Computed values

Ga4Sb3Bi in P-43m, +2.4% biaxial strain in the (001) plane, other dimensions held by PBE → average DOS within approximately ±0.2 eV of the Fermi level 0.037 states/eV per atom, energy difference ΔE with respect to the unstrained lattice 9.578 meV/atom, half-trace of the in-plane stress tensor (compression negative) 2.069 GPa
ordered W0.5Mo0.5S3 in P4/mmm by PBE → formation energy from the elements 0.0 eV/atom
Al1 La2 O6 Sc1 in I4/m, -1% uniaxial strain along [100] by PBEsol → hole effective mass mh* harmonically averaged over directions 0.949 m_0, energy difference ΔE with respect to the unstrained lattice 0.991 meV/atom, uniaxial normal stress (compression negative) -2.488 GPa
B2 RuAl in Pm-3m, -3% uniaxial strain along [001] by LDA → average DOS within approximately ±0.2 eV of the Fermi level 0.747 states/eV per atom, average Fermi velocity 5.802 10⁵ m/s, energy difference ΔE with respect to the unstrained lattice 9.655 meV/atom, uniaxial normal stress (compression negative) -8.127 GPa
Ga3SbAs2 in Imm2 by PBEsol → incompressibility 62 GPa
Mn2 O7 Sb2 in Fd-3m by PBEsol (remark: not the ground state) → Hill-averaged shear modulus GH 87.16 GPa, Young's modulus E in the Hill approximation 227.4 GPa, C11 313.2 GPa, C12 134.0 GPa, C44 85.58 GPa, maximum site-projected spin moment 2.358 μ_B
Ba1 O9 Sr2 Zr3 in Cmmm by rigid-ion Morse (force field) → Hill-averaged shear modulus GH 101.4 GPa, Young's modulus E in the Hill approximation 256.3 GPa, polycrystalline Poisson's ratio ν (Hill average) 0.264, polycrystalline longitudinal sound velocity 7.534 km s⁻¹, speed of sound (shear waves, polycrystal) 4.266 km s⁻¹, elastic Debye temperature θD 579.1 K
ordered SnCd0.5Hg0.5Te2 in Cm by PBEsol → hole effective mass mh* harmonically averaged over directions 0.244 m_0
ordered Zr0.5Hf0.5O2 in P-4m2 by PBE → formation energy from the elements -3.4 eV/atom
Ge1 Mg1 N2 in P3m1, +1.6% uniaxial strain along [0001], other dimensions held by PW91 → energy difference ΔE with respect to the unstrained lattice 2.612 meV/atom, uniaxial normal stress (compression negative) 3.994 GPa
Ge1 S1 Se1, 2D sheet, +2% biaxial strain in its plane by PBEsol (remark: without LO-TO splitting) → top zone-centre optical mode 364 cm⁻¹
In1 N2 Y1 in Cm, +2.4% biaxial strain in the (010) plane by PBEsol → lattice parameter a 17.64 Å, cell length b 3.351 Å, lattice parameter c 5.986 Å, calculated density 6.925 g/cm³, ⟨dNN⟩ 2.363 Å, shortest Y–X distance (X in the first shell) 2.369 Å
β′-NbRu, +0.5% uniaxial strain along [110] by PBEsol (remark: without LO-TO splitting) → top zone-centre optical mode 159 cm⁻¹
Mo6 Ni1 Se8 in R-3 by PBEsol → formation energy from the elements -0.5 eV/atom
Hg1 S3 Zn2 in P3m1 by PET-MAD-S 1.6 (machine-learned potential) (remark: without LO-TO splitting) → top zone-centre optical mode 338 cm⁻¹
Sn1 Te1 in P-6m2 by PBE → volume 33 Å³/atom [measured: Sn1 Te1 (Fm-3m): volume 31.11 Å³/atom (diffraction)]